Task: estimate the GFN1-xTB (tight binding) result for w-boron nitride (P63mc, no. 186) (+1.5% (0001) biaxial strain, out-of-plane dimension fixed).
Answer: E_strain 8.576 meV per atom and mean in-plane stress σ∥ (positive = tensile) 14.98 GPa

Measurements on unstrained VSi2 (P6422) find a volume of 12.82 Å³/atom (diffraction).
Task: estimate the SevenNet-0 (machine-learned potential) result for C40 vanadium disilicide (P6422, no. 181) (-0.8% [11-20] uniaxial strain).
Answer: V/N 12.8 Å3/atom

Q: What does PBEsol+D3(BJ) give for an ultrathin sheet of In2Te3 (indium sesquitelluride) (both in-plane lattice constants changed by -1%)?
A: The calculated band-gap energy is 0.00 eV.

Task: estimate the revPBE+D3(BJ) result for Ag4TeO5 (P-1) (+1% biaxial strain in the (010) plane) (remark: doubtful: the gap is so narrow that the bands may be crossed or inverted).
Answer: calculated direct gap Eg,dir 0.161 eV